Simulation summary

## tetragonal TiZrSn$_{2}$O$_{6}$ in P4mm, under 4 GPa
DFT-HSE06 results
remark: doubtful: the step to a band edge, which was taken from another method's bands, may not hold here
computed direct gap E$_{g}$,dir: 3.540 eV

## trigonal Al$_{2}$LuYO$_{6}$ in P$\bar{3}$m1, ε$_{biax}$ = -2.4% in the (0001) plane
revPBE results
computed direct gap E$_{g}$,dir: 4.218 eV

## rock-salt BaSe in Fm$\bar{3}$m
GW (G0W0@PBE) results
computed direct gap E$_{g}$,dir: 3.310 eV
experiment: smallest direct gap 3.66 eV (NaCl structure, 2 K, at X)

## monoclinic Ga$_{2}$Al$_{2}$P$_{3}$As in Pm, uniaxial strain ε = -1.6% along [100]
DFT-PBEsol results
computed direct gap E$_{g}$,dir: 1.273 eV

## trigonal ScLaO$_{3}$ in P3m1
GW (G0W0@PBEsol) results
computed direct gap E$_{g}$,dir: 5.535 eV
experiment: ScLaO3 (Pnma): band gap 6.0 eV (onset of optical conductivity)

## wurtzite AlSb
GW (G0W0@PBE) results
computed direct gap E$_{g}$,dir: 1.779 eV
experiment: AlSb (zincblende, F-43m): smallest direct gap 2.3 eV (295 K, critical point E0, electroreflectance)

## hexagonal BiBaLi in P$\bar{6}$2m, uniaxial strain ε = -1% along [0001]
HSE06@PBE results
computed direct gap E$_{g}$,dir: 0.984 eV

## Pt4S4Te3Se, sheet
DFT-HSE06 results
computed direct gap E$_{g}$,dir: 1.778 eV

## orthorhombic TaYO$_{4}$ in Cmmm
DFT-PBE results
computed direct gap E$_{g}$,dir: 2.784 eV
experiment: TaYO4 (C2/c): optical gap 5.0 eV (single crystal, absorption edge from Tauc plots of polarized transmittance)

## monoclinic ordered Ge$_{1.5}$Si$_{1.5}$N$_{4}$ in Pm, uniaxial strain ε = -2% along [001]
PBE0@PBE results
computed direct gap E$_{g}$,dir: 5.742 eV

## trigonal Al$_{2}$GaN$_{3}$ in P3m1
AM05 results
computed direct gap E$_{g}$,dir: 2.722 eV
experiment: Al2GaN3 (alloy, P63mc): band gap 4.87 eV (film, optical transmittance and reflectance)

## tetragonal ordered Sn$_{0.5}$Ge$_{0.5}$O in P4/nmm, ε$_{biax}$ = +1.5% in the (001) plane
HSE06@PBE results
computed direct gap E$_{g}$,dir: 2.600 eV

## anatase TiO$_{2}$ in I4$_{1}$/amd, ε$_{biax}$ = +0.8% in the (100) plane
DFT-PBE results
computed direct gap E$_{g}$,dir: 2.392 eV
experiment: unstrained TiO2 (anatase, I41/amd): smallest direct gap 3.5 eV

## monoclinic Al$_{4}$Zn$_{3}$Mg$_{3}$N$_{8}$ in C2
GLLB-SC results
computed direct gap E$_{g}$,dir: 3.564 eV

## monoclinic PbHg$_{3}$Te$_{4}$ in Cm
DFT-r2SCAN results
computed direct gap E$_{g}$,dir: 0.966 eV

## rhombohedral MgBaSe$_{2}$ in R$\bar{3}$m
DFT-PBE results
computed direct gap E$_{g}$,dir: 1.844 eV

## SnSi4Ge5 in I-4m2, -0.5% uniaxial strain along [110]
DFT-PBEsol results
remark: doubtful: the gap is so narrow that the bands may be crossed or inverted
computed direct gap E$_{g}$,dir: 0.127 eV

## Zr3Si3N8 in Imm2, on the lattice of Ge3Si3N8
HSE06@PBE results
computed direct gap E$_{g}$,dir: 2.345 eV

## orthorhombic Sc$_{2}$InN$_{3}$ in Immm, lattice parameters set to YSc$_{2}$N$_{3}$ values
DFT-PBE results
computed direct gap E$_{g}$,dir: 1.642 eV

## tetragonal Ti$_{3}$CaSr$_{2}$O$_{9}$ in P4/mmm, under 4.5 GPa
LAK results
computed direct gap E$_{g}$,dir: 3.004 eV

## orthorhombic ZrGe$_{3}$O$_{8}$ in Pmmm
DFT-HSE06 results
computed direct gap E$_{g}$,dir: 2.632 eV

## InGaO3 in Cm
DFT-PBE results
computed direct gap E$_{g}$,dir: 1.169 eV
experiment: InGaO3 (β-Ga2O3 type, C2/m): band gap 3.3 eV (approximate)

## Li2TaNbO6 in R3
PBE0@PBE results
computed direct gap E$_{g}$,dir: 6.189 eV

## orthorhombic ZnCd$_{2}$SeTe$_{2}$ in Imm2, ε$_{biax}$ = +2% in the (100) plane
HSE06@PBE results
computed direct gap E$_{g}$,dir: 1.052 eV